We ran BLYP on Fe2(SeO3)3 (P63/m) and found that its lattice constant a is 8.322 Å and its lattice constant c is 7.601 Å. When it is measured, a = 7.872, c = 7.326 Å (293 K, diffraction).